Simulation summary

formula; space group; method; result; experiment
orthorhombic lanthanum indate; Pnma; r2SCAN+rVV10; atomic volume 13.3 Å3/atom; volume = 13.97 Å³/atom (295 K, diffraction)
tetragonal BaAg2SiS4; I-42m; DFT (r2SCAN); magnetization M 0.00 μ_B/atom; -
trigonal CuAl5TeS7; P-3m1; r2SCAN+rVV10; formation energy from the elements -1.07 eV atom⁻¹; -
monoclinic NaPd3AsP5; C2/c; PBEsol, with faces that a learned potential relaxed and DFT didn't; formation energy of a 5 nm nanoparticle from MLIP-relaxed slabs (no DFT relaxation) -0.306 eV atom⁻¹; -